We ran rigid-ion Morse (force field) on cubic perovskite barium stannate (biaxial ε_∥ = -2.4%, (110) plane) and found that its softest optical mode frequency at q = 0 (negative if unstable) is 138.3 cm⁻¹. We ran r2SCAN meta-GGA on monoclinic ordered GeS₀.₅Se₀.₅ (space group No. 11) (biaxial ε_∥ = +1.2%, (001) plane) and found that its calculated minimum direct energy gap is 1.366 eV. In experiments on unstrained GeS0.5Se0.5 (alloy, Pnma), the smallest direct gap is 1.38 eV (polarised absorption and photoreflectance). We ran revTPSS on CaSnTi2O6 (space group P4/mmm) and found that its directional harmonic mean hole mass ⟨1/m_h*⟩⁻¹ is 0.790 m₀. When hexagonal Na₆SiS (space group No. 187) is calculated with PET-OMat-S (machine-learned potential), the bulk elastic modulus is 19 GPa. When orthorhombic Ti₄CN₃ (space group No. 65) (uniaxial strain ∥ [001]: +3.6%) is calculated with DFT-LDA, the N(E) within ~0.2 eV of E_F is 0.392 states/eV per atom. When orthorhombic ordered Hf₀.₂₅Zr₀.₇₅O₂ (space group No. 21) (ε_biax = +3% in the (100) plane, all other strains zero) is calculated with r2SCAN meta-GGA, the CBM effective mass is 0.70 m₀. When tetragonal VNi₂ (space group No. 139) is calculated with DFT (PBE), the elastic modulus C44 is 95.43 GPa. We ran DFT (PBEsol) on trigonal ordered Sc₀.₂₅Al₀.₇₅N (space group No. 156) (at a pressure of 8 GPa) and found that its atomic volume is 10.9 A^3/atom. We ran PET-MAD-S 1.6 (machine-learned potential) on K2CdZnP2 (space group P-6m2) (remark: without LO-TO splitting) and found that its maximum zone-center phonon frequency (no LO-TO splitting) is 322 cm⁻¹. We ran LAK on tetragonal ZrCuPb₂ (space group No. 129) and found that its N(E) within ~0.2 eV of E_F is 0.486 states/eV per atom. When rhombohedral Mg₂LaSbO₆ (space group No. 148) is calculated with MACE-MPA-0 (machine-learned potential), the atomic volume is 13.2 A^3/atom. When a two-dimensional (2D) nanosheet of cobalt chloride is calculated with HSE06 hybrid DFT, the valence band maximum below the vacuum level is 8.10 eV.